Calculated properties

At the Meep, on r²SCAN+rVV10 with the gap of HSE06 level, Ag2TaNbO6 in R3 shows a wire-grid extinction ratio (ER) at λ = 193 nm of 38.0 dB and a transmission of the wire grid at 193 nm of 25 %.

According to DFT-r2SCAN, ZrSn2Se4 in Pbam has a calculated minimum direct band gap of 0.92 eV.

According to DFT-r2SCAN, BiGaO2 in R-3m has a shear modulus of 43 GPa and a Young's modulus of 118 GPa.

At the r²SCAN+rVV10 level, cubic K2HfWO6 in Fm-3m shows a magnetic moment of 0.00 Bohr magnetons per atom.

At the GW (G₀W₀@r²SCAN) level, TiSi5O12 in C2 shows a calculated band-gap energy of 8.27 eV.

According to r²SCAN+U, monoclinic NiTe2O5 in C2/c has an average volume per atom of 14.1 Å3/atom. Experimentally, NiTe2O5 (Pnma) has a volume of 14.20 Å³/atom (diffraction).

According to DFT-r2SCAN, monoclinic BaAcC4 in C2/m (wavelength: 633, thickness: 10) has a minimum principal-axis plasma energy ħω_p,min of 2.81 eV, an intermediate-to-maximum principal plasma frequency ratio of 0.86, a width of the transparency window above the lowest plasmon of 1.49 eV, a power reflection coefficient at 633 nm of 46 %, a plasmonic quality factor −ε1/ε2 at 633 nm of 1.42 and a CIELAB lightness of 46.

At the Boltzmann equation in r²SCAN level, orthorhombic Be2Al2CSe2S in Pmm2 (temperature: 300) shows an orientationally averaged κ_lat at room temperature from r2SCAN of 50.1 W/m·K, a r2SCAN BTE phonon thermal conductivity κph in the direction of poorest heat conduction at room temperature of 28.91 W/m·K, a lattice thermal conductivity anisotropy ratio κ_max/κ_min at room temperature (BTE, r2SCAN) of 2.15, a mean relative phonon linewidth at room temperature (BTE, r2SCAN) of 0.30 % and a wave-like tunneling fraction of the lattice thermal conductivity at room temperature from the Boltzmann transport equation with r2SCAN of 0.15 %.

At the r²SCAN, from the Fermi surface level, tetragonal Nb3S2 in I4/mmm shows a mean intraband plasma frequency of 4.42 eV.

At the HSE06, on the structure from r²SCAN+U, of the electrons alone, at long wavelengths level, Na3CaFe2(PO4)3 in R-3c shows a birefringence Δn of 0.003.

According to DFT-r2SCAN, orthorhombic Y2NbRu2 in Fdd2 has a calculated band-gap energy of 0.00 eV.

At the HSEsol, of the electrons alone, at long wavelengths level, monoclinic Hg3Ga2S2Cl4 in C2/m shows a birefringence Δn of 0.678 and a n of 2.137.

According to r²SCAN+rVV10, triclinic Sr2RuC18H18Br6 in P-1 has a formation enthalpy of -0.41 eV/atom.

At the AMSET without the carriers' screening of phonons (r²SCAN's bands fitted to HSE06's, with spin-orbit coupling) level, orthorhombic LiGa6Si in Cmce (temperature: 900, bands: hse06, carriers: holes, doping: 19) shows an AMSET-predicted Seebeck coefficient α at nh = 10¹⁹ cm⁻³ and T = 900 K of 434 uV/K, a peak thermoelectric power factor (PF) for holes calculated with AMSET at 900 K of 34.8 μW/(cm K²), a p-type PF_max (AMSET, best axis, 900 K) of 51.9 μW/(cm K²), an AMSET peak σS² along the most favorable axis divided by σS² along the least favorable axis at equal p-type doping and 900 K of 7.1 and a ZT_max (p-type, T = 900 K, κph assumed) of 1.50.

At the DFT-r2SCAN level, Ta2Pt2InGa in P-4m2 shows a magnetic moment of 0.00 Bohr magnetons per atom.

According to DFT-r2SCAN, trigonal Ti6Ge2N9 in P-3m1 has a formation enthalpy of -1.40 eV/atom.